Simulation summary

[r²SCAN] NiPrSi2 in Cmcm, orthorhombic, (131) surface, spin-restricted: surface energy = 1.37 J/m2
[the study of doping limits (r2SCAN, against HSE06's band edges)] Cu2MgSnTe4 in I-42m, tetragonal: n-type pinning energy below the CBM = 0.405 eV, p-type doping limit above the VBM = 0.05 eV
[the study of a defect (r2SCAN+rVV10, against HSE06's band edges)] CdInPSe in R3m, Ag on In's site: ΔEf of the defect at midgap under optimal growth conditions for its formation = 2.36 eV
[r²SCAN] Au4BaSn12 in Im-3, cubic, (110) surface: surface energy = 0.72 J/m2
[HSE06] AlNaO8S2 in C2/m, monoclinic: computed smallest direct gap = 8.10 eV
[r2SCAN+rVV10] YPt3Ge in P4mm: computed band gap = 0.00 eV
[r²SCAN] Cu2Al2Te3S in C2: magnetic moment per atom = 0.00 Bohr magnetons per atom
[r2SCAN+rVV10] AsSSc in P4/nmm, tetragonal, (110) surface: surface energy = 0.83 J/m2
[r²SCAN] CuMgZn in Imma, orthorhombic, (101) surface: surface energy = 1.37 J/m2
[r²SCAN] KTe in P63/mmc, hexagonal: volume = 41.7 Å^3/atom [measured: KTe (P-62m): volume = 43.66 Å³/atom (diffraction)]
[r²SCAN] EuGaSn in P63/mmc, hexagonal (remark: the magnetic order is undecided): magnetic moment per atom = 0.00 Bohr magnetons per atom
[r²SCAN] Pd4SbSn in Pnma, orthorhombic, (001) surface: WF = 4.62 eV